Computed values

[optB88-vdW] Cu3Au-type VIr3: V/N = 14.1 A^3/atom; vs expt.: volume = 13.83 Å³/atom (diffraction)
[BLYP] YHg [Pm-3m]: V/N = 26.4 A^3/atom; vs expt.: volume = 24.96 Å³/atom (diffraction)
[rSCAN] Ga2AlSbAs2 [I-4m2]: V/N = 24.8 A^3/atom
[PBE+D3(BJ)] 2H-SnS2, -0.75% isotropic strain within the (0001) plane (remark: doubtful: the cell may not be fully relaxed): V/N = 22.3 A^3/atom
[GFN1-xTB (tight binding)] zinc-blende InP: V/N = 26.7 A^3/atom; vs expt.: volume = 25.27 Å³/atom (diffraction)
[DFT-PBE] YSi2 [P6/mmm]: V/N = 19.2 A^3/atom; vs expt.: volume = 17.53 Å³/atom (diffraction)
[DFT-r2SCAN] Au2PdSn [P-6m2]: V/N = 20.7 A^3/atom
[Tersoff (force field)] ZnO [F-43m]: V/N = 11.8 A^3/atom; vs expt.: ZnO (P63mc): volume = 11.90 Å³/atom (298 K, diffraction)
[DFT-PBEsol] BeZnSe2 [R3m], +0.5% isotropic strain within the (0001) plane: V/N = 19.8 A^3/atom
[DFT-PBE] α-Zr [P63/mmc]: V/N = 23.3 A^3/atom; vs expt.: volume = 23.28 Å³/atom (diffraction)
[DFT-r2SCAN] layered LiCoO2 [R-3m], at 15 GPa: V/N = 7.4 A^3/atom; vs expt.: LiCoO2 (R-3m) at ambient pressure: volume = 8.04 Å³/atom (298 K, diffraction)
[DFT-r2SCAN] gamma-TiCu [P4/nmm]: V/N = 14.1 A^3/atom; vs expt.: volume = 14.22 Å³/atom (diffraction)
[DFT-PBEsol] rock-salt CsI: V/N = 55.9 A^3/atom; vs expt.: CsI (Pm-3m): volume = 47.62 Å³/atom (diffraction)
[PET-OMat-S (machine-learned potential)] TiGa2 [P6/mmm]: V/N = 16.0 A^3/atom
[DFT-PBE] L12 AuCu3 [Pm-3m]: V/N = 13.7 A^3/atom; vs expt.: volume = 13.08 Å³/atom (diffraction)
[DFT (LDA)] SrGaGeH [P3m1]: V/N = 18.0 A^3/atom
[DFT-PBE] rock-salt SnSb [Fm-3m]: V/N = 29.6 A^3/atom; vs expt.: volume = 28.79 Å³/atom (diffraction)
[GFN1-xTB (tight binding)] zinc-blende GaAs [F-43m]: V/N = 24.1 A^3/atom; vs expt.: volume = 22.59 Å³/atom (diffraction)
[DFT-PBEsol] ordered ZnS0.5Te0.5 [P-4m2], +3.6% isotropic strain within the (001) plane: V/N = 23.9 A^3/atom
[DFT-r2SCAN] Sb2AlNAs2 [I-4m2]: V/N = 23.7 A^3/atom
[DFT-PBEsol] Hf2AlNbN4 [I-4m2]: V/N = 10.6 A^3/atom
[PET-OMAD-S (machine-learned potential)] NaCl-type BaS: V/N = 31.9 A^3/atom; vs expt.: volume = 32.58 Å³/atom (diffraction)
[DFT-PBEsol] hexagonal CdS: V/N = 24.8 A^3/atom; vs expt.: volume = 25.12 Å³/atom (diffraction)
[MACE-MPA-0 (machine-learned potential)] TaP [P63/mmc]: V/N = 15.1 A^3/atom
[AM05] Ge3C [P-4m2]: V/N = 17.1 A^3/atom
[DFT-r2SCAN] Au2S [Pn-3m]: V/N = 24.5 A^3/atom; vs expt.: volume = 21.09 Å³/atom (diffraction)
[DFT-PBEsol] hexagonal diamond Si, +2% isotropic strain within the (0001) plane: V/N = 20.7 A^3/atom; vs expt.: unstrained Si (Fd-3m): volume = 20.02 Å³/atom (298 K, diffraction)
[DFT-PBEsol] AsAlNP [Pmm2]: V/N = 15.3 A^3/atom
[WC] LiC [Immm], +1.6% isotropic strain within the (001) plane: V/N = 11.8 A^3/atom; vs expt.: unstrained LiC (Immm): volume = 11.99 Å³/atom (diffraction)
[DFT-PBEsol] CaCN2 [R-3m]: V/N = 14.2 A^3/atom; vs expt.: volume = 14.54 Å³/atom (diffraction)
[DFT-PBE] rock-salt InN: V/N = 13.2 A^3/atom; vs expt.: InN (P63mc): volume = 15.39 Å³/atom (diffraction)
[DFT-r2SCAN] cubic ScN: V/N = 11.4 A^3/atom; vs expt.: volume = 10.94 Å³/atom (diffraction)